Computed values

compound & space group & system & measured & functional & remark & result \\
\hline
Ge5HfN8 & Pm & - & - & HSE06@PBE & - & calculated widest gap near the Fermi level 2.814 eV; calculated gap between filled and empty levels 2.814 eV \\
Ir4AlGa3 & Im-3m & - & - & DFT (PBEsol) & - & bulk modulus 247 GPa \\
ZrS2 & P-3m1 & neutral S-on-Zr antisite, under -4.5% of biaxial strain in the (0001) plane, 27-atom cell & undoped ZrS2 (1T, P-3m1): band gap 1.7 eV & PBE0@PBE & - & calculated widest gap near the Fermi level 2.015 eV; calculated gap between filled and empty levels 2.015 eV \\
MgSnSe2 & P4/mmm & - & - & WC & - & density of states within about 0.4 eV of the Fermi level 0.079 states/eV per atom; highest zone-centre vibration of the computed cell 148.8 cm⁻¹ \\
SiGe₇ & P4̄3m & - & - & PET-OMAD-S (machine-learned potential) & - & shear modulus (Hill average) 40.81 GPa; Young's modulus (Hill average) 101.8 GPa; energy of mixing from Si and Ge in the Fd-3m structure 5.315 meV/atom; Poisson's ratio (Hill average) 0.247; Vickers hardness (empirical estimate) 6.162 GPa; longitudinal speed of sound in a polycrystal 4.942 km/s \\
In₃PAsSb & Imm2 & (100) surface plane, film thickness 6.5 Å & - & DFT (PBEsol) & - & surface energy 0.57 J/m² \\
Ti₄ZrN₅ & C2/m & neutral Ti vacancy (site 1 of 2), 30 atoms per supercell & - & r²SCAN+D3(BJ) & - & density of states within about 0.4 eV of the Fermi level 0.297 states/eV per atom \\
niobium carbide (NbC) & - & (0001) slab, ~9 Å thick, outermost Nb replaced by In & - & DFT (PBEsol) & - & work function 3.72 eV \\
Y3InP4 & Pm-3m & neutral P vacancy (next to 6 Y), 32-atom cell & - & DFT (r2SCAN) & - & density of states within about 0.4 eV of the Fermi level 0.203 states/eV per atom \\
Ta₂ZrHfTe₈ & P2/m & Nb at the Ta position (site 2 of 2), 1 of 4 replaced & - & r²SCAN+D3(BJ) & - & density of states within about 0.4 eV of the Fermi level 0.432 states/eV per atom \\
Al₂NiNb & I4̄m2 & (100) surface plane, film thickness 7.5 Å & - & DFT (r2SCAN) & doubtful: it includes the strain energy of another functional's geometry & surface energy 1.92 J/m² \\
Rb2Tl2BrCl5 & I4mm & - & - & DFT (PBEsol) & - & density 3.998 g/cm³; mean distance to the nearest neighbour 2.809 Å; lattice constant a 7.805 Å; lattice constant c 11.41 Å; mean distance from Rb to its 12 nearest neighbours 3.959 Å \\